Computed values

Crystal; Symmetry; Case; Theory; Remark; Result; experimental value
AlSbTeZn; R3m, #160; (11-20) slab, 6.5-Å-thick slab; HSE12; -; theoretical smallest direct gap 1.491 eV; -
ordered In0.6Ga0.4As0.6Sb0.4; Imm2, #44; (010) slab, 8.7-Å-thick slab; PET-OMAD-S (machine-learned potential); -; surface energy 0.5 J/m²; -
Ca2N3Nb; C2/c, #15; (110) slab, 10.8-Å-thick slab; PET-OMat-S (machine-learned potential); -; surface energy 1.1 J/m²; -
LaPd2Sc; P4/mmm, #123; -; r2SCAN+SOC; -; volume 21 Å³ per atom; -
Ga3NiSr; I4mm, #107; (100) slab, 10.7-Å-thick slab; LDA; doubtful; density of states within about 0.2 eV of the Fermi level 0.582 states/eV per atom; -
V2Mo5; C2/m; (001) surface, 6.8 Å film; r2SCAN+rVV10+SOC; doubtful: it includes the strain energy of another functional's geometry; surface energy 3.8 J/m²; -
Ni3V; Pmmn, #59; (100) slab, 8.1-Å-thick slab; PBEsol; -; surface energy 2.6 J/m²; -
GaNi3Zn3; R-3m, #166; Si substitutional on Ga, 1-in-4 replacement; HSE06; -; substitution energy 0.0 eV; -
Ag2SrTe2; C2/c, #15; -; r2SCAN; -; electron effective mass 0.23 electron masses; -
Ba2CuO4Zn; P4/mmm, #123; neutral vacant O site (5-fold site), supercell size: 32 atoms; HISS; -; density of states within about 0.4 eV of the Fermi level 0.077 states/eV per atom; -
FeNi2Pt; I-4m2, #119; -; r2SCAN; -; "density of states within about 0.2 eV of the Fermi level 0.850 states/eV per atom; mean Fermi velocity 2.841 10⁵ m/s; spin polarisation near the Fermi level -66.45 %; largest spin moment on one atom 3.276 μB"; -
AuO3Ra2; Immm, #71; (001) slab, 6.7-Å-thick slab; r2SCAN; -; work function 1.4 eV; -
BIr6Zr2; Fm-3m, #225; -; PBEsol; -; volume 14 Å³ per atom; -
SnPtS2Se2; Cm; sheet, 4 layers; HSE06+D3; -; cleavage energy 0.3 J/m²; -
HfTiSe4; P2/m; -; LDA; doubtful: it includes the strain energy of another functional's geometry; energy of mixing from HfSe2 and TiSe2 in the P-3m1 structure 19.14 meV/atom; -
Al2CuIr; Fm-3m, #225; Zn substitutional on Al, 1-in-16 replacement; SG4; -; substitution energy 0.7 eV; -
Cu2HfSe3; P21/m; sheet, 2 layers; HISS+SOC; -; "theoretical smallest direct gap 1.434 eV; hole mass (harmonic mean over directions) 0.510 m_e"; -
NbMo4; Fmmm; (010) surface, 6.7 Å film; HISS; doubtful: it includes the strain energy of another functional's geometry; surface energy 3.4 J/m²; -
AlGa2Ni3; P-3m1, #164; (11-20) slab, 8.1-Å-thick slab; SevenNet-0 (machine-learned potential); -; surface energy 0.9 J/m²; -
CuK6O8Si2; P-1, #2; P substitutional on O (site 4 of 4), 1-in-16 replacement; HSE06; doubtful: two programs disagree under PBEsol; "theoretical gap between filled and empty levels 1.606 eV; net spin moment of the cell 3 μB"; -
Ag4Cu3; R-3m; neutral Ag vacancy (next to 9 Ag and 3 Cu), 28-atom cell, Ag-rich; PBEsol; -; formation energy 0.9 eV; -
Co3Ni2Pd; P3m1, #156; -; MACE-MPA-0 (machine-learned potential); -; formation energy 0.1 eV per atom; -
alpha-PbO2-type O2Sn; Pbcn, #60; Au substitutional on Sn, Au doping level: 25%; PBEsol+SOC; doubtful: the moment doesn't fit the electron count, so bands are partly filled on this k-mesh; "theoretical widest gap near the Fermi level 0.383 eV; theoretical gap between filled and empty levels 0.000 eV"; O2Sn (Pbcn): band gap = 3.74 eV (film, optical transmission)
Mn7P4; P-6m2, #187; -; PBEsol; -; "lattice constant a 6.787 Å; lattice constant c 3.152 Å"; -